Calculated properties

Crystal & Symmetry & Case & Theory & Remark & Result & expt. \\
\hline
TlGaSb2 & P4/mmm & - & DFT-PBE & doubtful: the k-mesh, or the interpolation on it, may be too coarse & near-Fermi-level density of states (DOS, window half-width ≈ 0.2 eV) 0.410 states/eV per atom; mean Fermi speed 7.376 10⁵ m/s & - \\
YLaCo₂Si₂ & P4mm, No. 99 & under an applied pressure of 6 GPa & DFT-PBE & - & near-Fermi-level density of states (DOS, window half-width ≈ 0.2 eV) 0.747 states/eV per atom & - \\
Y₂TaNbO₈ & C2, No. 5 & - & DFT-r2SCAN & - & lattice parameter a 7.029 Å; cell length b 10.98 Å; unit-cell edge length c 5.076 Å; mass density 6.523 g cm⁻³; ⟨d_NN⟩ 1.959 Å; angle between the a and c axes of the conventional cell 131.1 deg & - \\
NaLaSn₂O₆ & P4/mmm, No. 123 & - & DFT-r2SCAN & - & m_e* 0.25 m0 & - \\
CdI2-type FeBr2 & P-3m1 & - & rev-vdW-DF2 & - & near-Fermi-level density of states (DOS, window half-width ≈ 0.2 eV) 0.944 states/eV per atom; mean Fermi speed 1.233 10⁵ m/s; degree of spin polarisation around E_F -100 %; largest on-site spin moment 3.452 μB & ordered moment 4.2 μB (for Fe, 4.2 K) \\
lonsdaleite (C) & - & under an applied pressure of 4 GPa & GFN1-xTB (tight binding) & - & theoretical bandgap energy 5.7 eV & C (adamantine) at ambient pressure: band gap 5.6 eV (300 K) \\
BaSi & Cmcm, No. 63 & -3% biaxial strain parallel to (001) & DFT-PBEsol & - & E_strained − E_unstrained 14.03 meV atom⁻¹; mean in-plane stress σ_∥ (positive = tensile) -2.689 GPa & - \\
Ni₃Au₃Sn₂ & R-3m, No. 166 & - & DFT-PBE & - & heat of formation 0.0 eV/atom & - \\
ZrGeTe & P4/nmm, No. 129 & - & r2SCAN+rVV10 & without LO-TO splitting & maximum zone-center phonon frequency (no LO-TO splitting) 239 cm-1 & - \\
AgCuCl₂ & P3m1, No. 156 & +2.4% biaxial strain parallel to (0001) & DFT-PBE & without LO-TO splitting & maximum zone-center phonon frequency (no LO-TO splitting) 228 cm-1 & - \\
BAs & P63/mmc & - & revPBE & doubtful: it includes the strain energy of another functional's geometry & energy relative to zinc blende 997.5 meV atom⁻¹ & - \\
Sn₄S₅Se₃ & R3m, No. 160 & - & DFT (LDA) & - & average volume per atom 24 A^3/atom & - \\
cubic Ag₂O & Pn-3m, No. 224 & +1.6% biaxial strain parallel to (110) & DFT-r2SCAN & - & average volume per atom 18 A^3/atom & unstrained Ag2O (Pn-3m): volume 17.50 Å³/atom (diffraction) \\
CdZnSe₂ & R3m, No. 160 & +3% biaxial strain parallel to (0001) & SevenNet-l3i5 (machine-learned potential) & - & average volume per atom 28 A^3/atom & - \\
MnGe4Se2Te3 & I4mm & - & SevenNet-l3i5 (machine-learned potential) & - & average volume per atom 25 A^3/atom & - \\
Nb₄C₃Ge & P6₃/mmc, No. 194 & - & DFT-PBEsol & - & average volume per atom 13 A^3/atom & - \\